Computed values

HSE06 gives RbHS [R3m] a calculated band gap of 4.2 eV.
HSE06 gives a (10-10) slab of La6AlTe2 [P-62m] (14.9 Å film) a calculated band gap of 0.0 eV.
HSE06 predicts that CsRbGd2Se4 [P2/m] has a calculated band gap of 2.4 eV.
PBEsol gives a (111) thin film of DyAl3 (about 7 Å thick) a calculated band gap of 0.0 eV.
r2SCAN gives Y2CoIr2Rh [C2/m] a calculated band gap of 0.0 eV.
LDA (VWN) gives BaScAuTe3 [Cmcm] (remark: doubtful: the gap is so narrow that the bands may be crossed or inverted) a calculated band gap of 0.1 eV.
PBEsol predicts that a (110) slab of CuAl5 [Pmmm] (9.0 Å film) has a calculated band gap of 0.0 eV.
HSE06 gives a (110) slab of barium bismuth oxyborate [C2/m] (9.5 Å film) a calculated band gap of 3.8 eV.
HSE06 gives BaSr5N3H3 [P31m] a calculated band gap of 2.7 eV.
vdW-DF-cx predicts that SrRuPb2O6 [P2_1/c] has a calculated band gap of 0.0 eV.
GAM predicts that Cd3Zn2Se5 [Cm] has a calculated band gap of 0.6 eV. Experimentally, Cd0.6Zn0.4Se (alloy, hexagonal wurtzite, P63mc) has a band gap of 2.2 eV (film, 300 K, optical transmission).
PBEsol predicts that the (11-20) surface of Y2PtTe [R-3m] (10.2 Å film) has a calculated band gap of 0.0 eV.
MS0 predicts that Ag4In4TeSe7 [P1] has a calculated band gap of 0.0 eV.
HSE06 gives the (10-10) surface of ScHf2Rh4Zn [R-3m] (6.4 Å film) a calculated band gap of 0.0 eV.
r2SCAN gives the (100) surface of CaAuInGa [C2/m] (15.6 Å film) a calculated band gap of 0.0 eV.
r2SCAN predicts that FeCo4PtNi6 [Immm] has a calculated band gap of 0.0 eV.